Compound & Space group & Case & Theory & Remark & Result & experiment \\
\hline
Br1 Cl1 H2 Sr2 & #99 & - & r²SCAN & doubtful & hole conductivity effective mass (directional harmonic mean) 1.944 mₑ & - \\
3R-CuInO2(10-10) slab & - & 5.7 Å film & PBEsol & - & WF 5.6 eV & - \\
4H-SiC(10-10) slab & - & 8.0 Å film, hydrogen-capped & HSE06@PBE & - & calculated E_g^dir 3.785 eV & bulk SiC (cubic, F-43m): smallest direct gap = 6.0 eV (300 K) \\
KAgSb2S4 & C2 & (100) surface, 6.8 Å film & r2SCANh & - & calculated E_gap 2.4 eV & - \\
Cr1 Ni1 Te2 & - & thin film exposing the (11-20) face, about 8 Å thick, with Se for the outermost Te & PBEsol & - & average DOS within approximately ±0.2 eV of the Fermi level 0.739 states/eV per atom; spin polarization near E_F 33.44 %; largest local spin magnetic moment μ_spin 3.275 μ_B & - \\
ordered Hf0.5Zr0.5C & #166 & point defect Zr_Hf⁰, 28-atom cell & PBE+rVV10L & - & average DOS within approximately ±0.4 eV of the Fermi level 0.154 states/eV per atom & - \\
ordered W0.5Mo0.5O3 & #26 & - & LDA & doubtful: it includes the strain energy of another functional's geometry & formation energy from the elements -2.3 eV atom⁻¹ & - \\
C2 In1 Mg1 Mn6 & #225 & - & PBEsol & - & average DOS within approximately ±0.4 eV of the Fermi level 0.941 states/eV per atom; spin polarization near E_F -27.73 %; Hill-averaged shear modulus G_H 96.47 GPa; largest local spin magnetic moment μ_spin 1.619 μ_B; energy of mixing ΔE_mix (reference states: Mn3InC and Mn3MgC, both in space group Pm-3m) -4.697 meV atom⁻¹; transverse elastic wave velocity in the polycrystal 3.666 km s⁻¹ & - \\
hcp Zn & P63/mmc & (0001) surface, 12.3 Å film & PBE & - & average DOS within approximately ±0.2 eV of the Fermi level 0.168 states/eV per atom & - \\
1T-SnSe2 & - & freestanding sheet, 4 layers & PBE+D3(BJ) & - & mean nearest-neighbor separation 2.726 Å; vertical distance between the top and bottom atoms 21.24 Å; average interlayer spacing 6.018 Å & - \\
Cd1 Mo1 O6 Te1 & #113 & freestanding sheet, 1 layer & r2SCAN+D3(BJ) & - & cleavage energy E_cl 0.6 J/m² & - \\
Zr2NbN3 & P-3m1 & (10-10) surface, 8.3 Å film & PBEsol & - & WF 3.8 eV & - \\
ordered In0.5Al0.5As0.5Sb0.25P0.25 & #6 & - & PBE & - & Hill-averaged shear modulus G_H 30.68 GPa; isotropic Young's modulus in the Voigt–Reuss–Hill (VRH) scheme 77.72 GPa; highest phonon frequency at q = 0 for the cell used in the calculation 377.6 cm⁻¹; energy of mixing ΔE_mix (reference states: InAlAsSb and InAlAsP, both in space group Pmn21) 18.78 meV atom⁻¹; ν_VRH 0.267; calculated Vickers hardness (empirical relation) 4.633 GPa & - \\
α-cristobalite-like CO2(100) slab & #92 & 4.1 Å film & HSE06@PBE & - & calculated E_gap 6.9 eV & - \\
S4 V3(0001) slab & #176 & 8.0 Å film & PBEsol & - & calculated E_gap 0.0 eV & - \\
ullmannite-type PdSbS(001) slab & - & 12.5 Å film & PBE & - & surface formation energy 0.4 J/m² & - \\
ordered CdSe0.2Te0.8 & #160 & - & PBEsol & - & Debye temperature derived from elastic moduli 165.7 K & - \\
Hg1 Te1 & - & thin film exposing the (110) face, about 12 Å thick, with Se for the outermost Te & PBEsol & - & ionization potential 5.1 eV & - \\
O3 Sn1 Zn1 & - & thin film exposing the (001) face, about 12 Å thick, with Se for the outermost O & r²SCAN & doubtful & WF 4.9 eV & - \\
ScAlO3 perovskite & - & - & PBE0 & - & calculated widest band gap in the vicinity of the Fermi level 7.317 eV; calculated energy of the lowest unoccupied state relative to the highest occupied state 7.317 eV & - \\
ordered Sc0.5Ga0.25Al0.25N & #6 & - & PBE & - & hole conductivity effective mass (directional harmonic mean) 2.148 mₑ; Hill-averaged shear modulus G_H 60.86 GPa; isotropic Young's modulus in the Voigt–Reuss–Hill (VRH) scheme 160.8 GPa; highest phonon frequency at q = 0 for the cell used in the calculation 664.1 cm⁻¹ & - \\
C1 Hf1 Si1 Ti1(100) slab & #31 & 6.1 Å film & PBEsol & - & mean nearest-neighbor separation 2.012 Å; distance between the top and bottom atomic planes of the slab 4.723 Å; shortest interatomic contact 1.887 Å & - \\
hcp Cu(10-10) slab & - & 8.7 Å film & WC & doubtful: it includes the strain energy of another functional's geometry & surface formation energy 1.7 J/m² & Cu (Fm-3m): mean surface energy = 1.65 J/m² (solid-vapor) \\
Al2 Rh1 & #225 & point defect Ni_Al, 1 in 16 & PBEsol & doubtful & substitutional energy 1.5 eV & - \\
C1 Hf2 N3 Ti2 & #166 & point defect Vac_C⁰, 32-atom cell, from the pure elements & PBE & - & ΔE_f 2.0 eV & - \\
Al4 Cu1 Pt3 & #146 & - & PET-OMAD-S (machine-learned potential) & - & elastic stiffness constant C44 58.49 GPa; ν_VRH 0.337 & - \\
Ga2SeS & P3m1 & sheet, 2 layers & PBE+D3(BJ) & - & calculated E_gap 1.7 eV & - \\
Bi1 Br6 Sb1 & #146 & freestanding sheet, 1 layer & PBE+D3(BJ) & - & cleavage energy E_cl 0.2 J/m² & - \\
S1 Ti1 & #187 & point defect Vac_S⁰, 36-atom cell, Ti-rich & PBEsol & - & ΔE_f 1.4 eV & - \\
In1 N1(11-20) slab & - & 7.1 Å film & LAK & - & ionization potential 5.6 eV & - \\
orthorhombic SnSe & #62 & freestanding sheet, 1 layer & optB88-vdW & - & electron affinity 3.5 eV & SnSe (orthorhombic (GeS-type, Pnma)): electron affinity = 4.03 eV ((100) face, photoemission plus optical absorption) \\
Cd1 Mg2 O6 Zn3 & #156 & - & PBE & - & calculated widest band gap in the vicinity of the Fermi level 0.439 eV; calculated energy of the lowest unoccupied state relative to the highest occupied state 0.439 eV & - \\